| compound | space group | case | measured | theory | remark | result |
|---|---|---|---|---|---|---|
| Ag2CuSn | Pmn21 | -3.6% biaxial strain in the (001) plane, other dimensions held | - | PET-MAD-S 1.6 (machine-learned potential) | - | strain energy per atom 31.35 meV atom⁻¹; average in-plane stress (tensile positive) -8.951 GPa |
| 8H-SiC | - | -1% isotropic strain within the (0001) plane | unstrained SiC (8-layer polytype, P63mc): volume = 10.34 Å³/atom (diffraction) | GFN1-xTB (tight binding) | - | volume 11.1 A^3/atom |
| LiNiRhF₆ | P4₂nm | - | - | PBE+U | - | formation energy per atom -2.35 eV atom⁻¹ |
| Li₄ZrS₃O | Cmc2₁ | - | - | RPBE | - | electron band mass 1.91 m₀ |
| Ag | Fm-3m | - | shear modulus = 30 GPa (fcc), Young's modulus = 83 GPa (bulk reference value), C11 = 123 GPa, C12 = 93.67 GPa (fcc, single crystal, 300 K), C44 = 46.1 GPa (single crystal) | PBEsol | - | mean Fermi velocity ⟨vF⟩ 14.14 10⁵ m/s; GH 35.65 GPa; Young's modulus E in the Hill approximation 97.27 GPa; elastic stiffness constant C11 144.6 GPa; elastic stiffness constant C12 106.7 GPa; elastic stiffness constant C44 54.34 GPa |
| Sc3InGaN5 | Cm | +1.2% biaxial strain in the (001) plane | - | PBEsol | - | lattice parameter along the a axis 10.61 Å; b lattice parameter 3.198 Å; cell parameter along the c axis 7.678 Å; D_calc 5.714 g/cm3; average nearest-neighbor distance 2.188 Å; smallest first-neighbour distance of scandium 2.174 Å |
| TiSiTe2 | Pmm2 | - | - | rev-vdW-DF2 | - | frequency of the lowest Γ-point optical mode (negative values denote imaginary frequencies) -46.63 cm-1 |
| Fe₂Rh₈As₃P₂ | R-3m | - | - | PBE | - | volume 14.8 A^3/atom |
| TaMoIr₃Co₃ | Amm2 | +1.5% isotropic strain within the (010) plane | - | PBEsol | - | volume 13.3 A^3/atom |
| Fe₃Co₃PtNi₅ | Pm | - | - | LDA | doubtful: it includes the strain energy of another functional's geometry | formation energy per atom -0.05 eV atom⁻¹ |
| CoGaAl | F-43m | - | - | SevenNet-l3i5 (machine-learned potential) | - | volume 15.2 A^3/atom |
| Ge₂SbAsTe₅ | P3m1 | - | - | rev-vdW-DF2 | - | formation energy per atom -0.08 eV atom⁻¹ |
| ScAlO₃ | Cm | uniaxial strain ε = -0.8% along [100] | - | r2SCAN | - | strain energy per atom 0.331 meV atom⁻¹; applied uniaxial stress (σ > 0 for tension) -1.218 GPa |
| rock-salt ScN | - | - | volume = 11.39 Å³/atom (diffraction) | r2SCAN | - | volume 11.5 A^3/atom |
| ordered ZrSi₀.₅Ge₁.₅N₄ | Cm | - | - | GLLB-SC | - | calculated lowest direct bandgap 2.174 eV |
| ordered W₀.₅Mo₀.₅S₁.₅Se₀.₅ | P3m1 | +2% isotropic strain within the (0001) plane | - | GFN1-xTB (tight binding) | - | calculated lowest direct bandgap 0.697 eV |